Computed values

calcium lanthanum copper sulfide (CaLa4Cu6S10) (space group P-1, no. 2) was studied in r2SCAN + spin-orbit coupling, where its r²SCAN bandgap including SOC equals 1.78 eV.

AgGaP2Se6 (space group Pbca) was studied in r2SCAN + spin-orbit coupling, where its r²SCAN bandgap including SOC equals 1.90 eV. Measurements on AgGaP2Se6 (Pbca) find a band gap of 2.6 eV (α, orthorhombic).

Within r2SCAN + spin-orbit coupling, SrZnAs2O7 (space group P2_1/c, no. 14) is found to have a r²SCAN bandgap including SOC of 3.79 eV.

Ba2CeBr8 (space group C2/m) was studied in r2SCAN + spin-orbit coupling, where its r²SCAN bandgap including SOC equals 0.97 eV.

Within r2SCAN + spin-orbit coupling, lanthanum yttrium oxide (LaY3O6) (space group C2, no. 5) is found to have a r²SCAN bandgap including SOC of 4.14 eV.

calcium arsenide (CaAs4) (space group P4_12_12, no. 92) was studied in r2SCAN + spin-orbit coupling, where its r²SCAN bandgap including SOC equals 1.25 eV.

C10H10Br4I2N2O2U (space group P-1, no. 2) was studied in r2SCAN + spin-orbit coupling, where its r²SCAN bandgap including SOC equals 1.89 eV.

CaSeO4 (space group P6422) was studied in r2SCAN + spin-orbit coupling, where its r²SCAN bandgap including SOC equals 4.72 eV.

Within r2SCAN + spin-orbit coupling, C16H14N2O4S (space group P-1, no. 2) is found to have a r²SCAN bandgap including SOC of 2.36 eV.

sodium aluminum oxide (Na14Al4O13) (space group P2_1/c, no. 14) was studied in r2SCAN + spin-orbit coupling, where its r²SCAN bandgap including SOC equals 3.19 eV.

Al2(SeO4)3 (space group R-3, no. 148) was studied in r2SCAN + spin-orbit coupling, where its r²SCAN bandgap including SOC equals 4.36 eV.

Within r2SCAN + spin-orbit coupling, CaZn(SO4)2 (space group P-3, no. 147) is found to have a r²SCAN bandgap including SOC of 5.97 eV.

Within r2SCAN + spin-orbit coupling, zinc fluoride (ZnF2) (space group Cmce, no. 64) is found to have a r²SCAN bandgap including SOC of 4.69 eV. Experimentally, ZnF2 (P42/mnm) has a band gap of 7.0 eV.

C7H6O3S (space group P2_1/c, no. 14) was studied in r2SCAN + spin-orbit coupling, where its r²SCAN bandgap including SOC equals 2.62 eV.

half-Heusler TiCoSb was studied in r2SCAN + spin-orbit coupling, where its r²SCAN bandgap including SOC equals 1.18 eV.

ordered Cd0.2Zn0.8S (space group P3m1, no. 156) was studied in r2SCAN + spin-orbit coupling, where its r²SCAN bandgap including SOC equals 1.95 eV. As measured, Cd0.2Zn0.8S (alloy, F-43m) has a band gap of 3.25 eV (film, 190 nm, optical absorption).

CdZnAsI (space group R3m, no. 160) was studied in r2SCAN + spin-orbit coupling, where its r²SCAN bandgap including SOC equals 0.61 eV.

Within r2SCAN + spin-orbit coupling, rubidium cerium gold sulfide (RbCeAuS3) (space group Cmcm, no. 63) is found to have a r²SCAN bandgap including SOC of 0.78 eV.

Within r2SCAN + spin-orbit coupling, intermetallic ThRhBi (space group F-43m, no. 216) is found to have a r²SCAN bandgap including SOC of 0.71 eV.

Ba2Cd2O2TeSe (space group P3m1) was studied in r2SCAN + spin-orbit coupling, where its r²SCAN bandgap including SOC equals 1.11 eV.

YVRh2Sb2 (space group Pmn21) was studied in r2SCAN + spin-orbit coupling, where its r²SCAN bandgap including SOC equals 0.47 eV.

potassium molybdenum sulfide (K2MoS4) (space group Pnma, no. 62) was studied in r2SCAN + spin-orbit coupling, where its r²SCAN bandgap including SOC equals 1.56 eV.

Within r2SCAN + spin-orbit coupling, Ca2Ag3AsO6 (space group C2/m, no. 12) is found to have a r²SCAN bandgap including SOC of 1.38 eV.

NaI3O8 (space group P-4, no. 81) was studied in r2SCAN + spin-orbit coupling, where its r²SCAN bandgap including SOC equals 3.63 eV.